First-principles data

Co₂Si₂TiV (Pmn2₁), under biaxial strain of -0.75% in the (001) plane | DFT-PBE | volume per atom 12.4 Å³/atom
Hf₃Se₈Zr (Amm2) | DFT-PBEsol | a 4.570 angstrom | b-axis length 9.118 angstrom | unit-cell edge length c 13.27 angstrom | theoretical density 7.560 g cm⁻³ | mean nearest-neighbor separation 2.652 angstrom | shortest Se nearest-neighbour distance 2.645 angstrom
Mo₂Se₈SnTa (P6̄m2) | PET-OMat-S (machine-learned potential) (remark: doubtful: it includes the strain energy of another functional's geometry) | E_f -0.48 eV atom⁻¹
iron(II) bromide (FeBr₂), two-dimensional (2D) nanosheet | PET-OMat-S (machine-learned potential) | E_f -0.57 eV atom⁻¹
AlB₂N₃ (Cmc2₁), under biaxial strain of +1.6% in the (010) plane | HSE06@PBE | calculated Eg^dir 6.282 eV
BN₆Sc₅ (P3m1) | DFT-PBEsol | E_f -1.45 eV atom⁻¹
zinc sulfide (ZnS) (P6₃/mmc) | PET-OMAD-S (machine-learned potential) | volume per atom 16.0 Å³/atom; vs expt.: ZnS (4-layer polytype, P63mc): volume = 19.81 Å³/atom (diffraction)
AuCo₃ (Pm3̄m) | PET-OMat-S (machine-learned potential) | K0 181 GPa
Ga2AlAsSb2 (Imm2), -2% biaxial strain in the (001) plane | PBE0@PBE | calculated E_gap 1.57 eV
B₈LaThW₂ (Amm2) | DFT-PBEsol | volume per atom 11.2 Å³/atom
Ca₂MnNbO₆ (P4/mmm) | DFT-PBE | net magnetization 0.36 μB/atom
CaSnF2I2, sheet | DFT (LDA) (remark: doubtful) | CBM depth below vacuum 3.83 eV
B₂NP (R3m), under biaxial strain of +1% in the (0001) plane | GFN1-xTB (tight binding) | lowest zone-center optical phonon frequency (negative if imaginary) 281.1 cm-1
As₂GaIn (P3m1), under biaxial strain of +3% in the (112̄0) plane | DFT-PBE | volume per atom 27.8 Å³/atom
HgSb₃ (Pm3̄m) | DFT-PBEsol | electronic DOS in a window of about ±0.2 eV centered on the Fermi energy 0.674 states/eV per atom
NaNiO₄V (Cmcm) | DFT-PBE | net magnetization 0.29 μB/atom